Simulation summary

- alpha-AlLiO$_{2}$, -0.5% [0001] uniaxial strain: RPBE lowest q = 0 optical phonon frequency ν$_{opt}$ (minus sign if imaginary) 224.4 cm^-1, mean clamped-ion dielectric constant 3.098
- Zn$_{2}$CaSb$_{2}$ (P$\bar{3}$m1, trigonal): PBEsol atomic volume 24.9 Å³ per atom [experiment: volume 25.50 Å³/atom (diffraction)]
- C11b AlCr$_{2}$ (I4/mmm, tetragonal), +2% [110] uniaxial strain: PBEsol calculated energy band gap 0.00 eV
- SnPbHf2O6 (Amm2): r2SCAN electron band mass 0.36 mₑ
- Zn$_{4}$MgSe$_{5}$ (R3m, rhombohedral), lattice fixed to that of CdZn$_{4}$Se$_{5}$: PBEsol electron band mass 0.10 mₑ
- GaIn$_{3}$Se$_{4}$ (Cm, monoclinic): HSE06@PBE calculated minimum direct band gap 0.873 eV
- GaBPAs (P3m1), -1.6% biaxial strain in the (0001) plane: LDA DOS near E$_{F}$ (about ±0.2 eV) 0.162 states/eV per atom, Fermi velocity averaged over the Fermi surface 4.144 10⁵ m/s, elastic strain energy 6.176 meV per atom, avg. in-plane stress (+ = tension) -3.512 GPa
- RhRu$_{3}$ (P$\bar{6}$m2, hexagonal): PBEsol incompressibility 334 GPa
- VS$_{2}$, two-dimensional (2D) nanosheet, in-plane strain: +2.4%, biaxial: r2SCAN (remark: doubtful: the cells may be in different spin or electronic states, so their differences needn't come from the stated change) elastic strain energy -34.25 meV per atom, average in-plane stress σ$_{2D}$ (+ tensile, − compressive) 0.314 N/m
- Mn$_{2}$Ti Laves phase, ε$_{biax}$ = +1% in the (0001) plane: LDA atomic volume 11.9 Å³ per atom [experiment: unstrained Mn2Ti (P63/mmc): volume 13.27 Å³/atom (diffraction)]
- InSc$_{5}$N$_{6}$ (Cmmm, orthorhombic), ε$_{biax}$ = +1.5% in the (100) plane: r2SCAN0 calculated energy band gap 2.48 eV
- Nb$_{2}$Li$_{16}$N$_{8}$O (R$\bar{3}$, rhombohedral), (11$\bar{2}$0) biaxial strain, ε$_{∥}$ = +1.5%, ε$_{⊥}$ = 0: PBE calculated energy band gap 3.42 eV
- Ni$_{2}$ZrHfSi$_{4}$ (Pm, monoclinic), ε$_{biax}$ = +1.5% in the (001) plane: LDA longest Ni–neighbour distance in the first coordination sphere 2.713 angstrom, strain perpendicular to the (001) plane -1.683 %
- Sb$_{2}$OTe$_{2}$ (P4/nmm, tetragonal), lattice fixed to that of Sb$_{2}$OSe$_{2}$: PBE+D3(BJ) mean nearest-neighbour (NN) spacing 2.566 angstrom, average distance from the Te site to its first coordination shell 2.779 angstrom
- BiSnSbSe$_{4}$ (R3m, rhombohedral): LDA atomic volume 25.4 Å³ per atom
- CaBeO$_{2}$ (I$\bar{4}$2d, tetragonal): PBEsol formation energy per atom -2.78 eV atom⁻¹
- Zn$_{2}$SSe (P3m1, trigonal), ε$_{biax}$ = -1.2% in the (0001) plane: Stillinger-Weber (force field) atomic volume 21.1 Å³ per atom
- Ge$_{3}$Si (P3m1, trigonal): AM05 lowest q = 0 optical phonon frequency ν$_{opt}$ (minus sign if imaginary) 44.63 cm^-1
- NbS$_{2}$ (P$\bar{3}$m1, trigonal): vdW-DF-cx atomic volume 18.5 Å³ per atom
- Nb2MoN3 (P-6m2): rSCAN DOS near E$_{F}$ (about ±0.4 eV) 0.345 states/eV per atom
- GaInN$_{2}$ (R$\bar{3}$m, rhombohedral), under 16 GPa: PBEsol calculated energy band gap 0.87 eV [experiment: In0.5Ga0.5N (alloy, wurtzite, P63mc): band gap 1.75 eV (film, 295 K, optical absorption)]
- HfBaGe$_{2}$Cl (Cc, monoclinic), -1.2% [100] uniaxial strain: PBEsol atomic volume 25.6 Å³ per atom
- Si2GeSn (Pmm2), +2% biaxial strain in the (001) plane: PBE atomic volume 25.5 Å³ per atom
- CaAu2Si2 (I4/mmm), on the lattice of CaNi2Si2: PBEsol DOS near E$_{F}$ (about ±0.2 eV) 0.228 states/eV per atom, isotropically averaged Drude plasma energy 6.126 eV, ħω_p,ab 5.809 eV, intraband plasma frequency ω$_{p}$ (E ∥ c) 6.716 eV, ρ × λ (directional average) 12.96 10⁻¹⁶ Ω m², ρ$_{0λ}$ within the basal plane 14.76 10⁻¹⁶ Ω m²
- AgNaBr$_{2}$ (P4/mmm, tetragonal): PET-MAD-S 1.6 (machine-learned potential) formation energy per atom -1.23 eV atom⁻¹
- SnSiGe$_{2}$ (R3m, rhombohedral), ε$_{biax}$ = -1% in the (0001) plane: PBE calculated energy band gap 0.00 eV
- MoSiC2 (P-4m2): RPBE (remark: doubtful: it includes the strain energy of another functional's geometry) formation energy per atom 0.39 eV atom⁻¹
- GeHfO3 (Pm-3m), on the lattice of GeTiO3: PBE lowest q = 0 optical phonon frequency ν$_{opt}$ (minus sign if imaginary) -263.6 cm^-1
- WTiO$_{5}$ (Amm2, orthorhombic), ε$_{biax}$ = +3.6% in the (001) plane: PBE (remark: doubtful: the average over energy may be far from the value at the Fermi level itself, and can even change the other way) DOS near E$_{F}$ (about ±0.2 eV) 0.087 states/eV per atom
- Ba2TiTaO6 (P4/mmm), +2% biaxial strain in the (100) plane: PBEsol calculated energy band gap 0.00 eV
- Cr$_{3}$Hf$_{2}$CN$_{4}$ (R$\bar{3}$m, rhombohedral), lattice fixed to that of Hf$_{2}$Ti$_{3}$CN$_{4}$: PBEsol total magnetic moment per atom 0.79 μ_B/atom
- TaLiO$_{3}$ (P4/mbm, tetragonal): PBE lattice constant a 5.424 angstrom, unit-cell parameter c 3.944 angstrom, density ρ 6.750 g cm⁻³, mean nearest-neighbour (NN) spacing 2.067 angstrom [experiment: TaLiO3 (trigonal, R3c): density 7.45 g/cm³ (single crystal, 298 K)]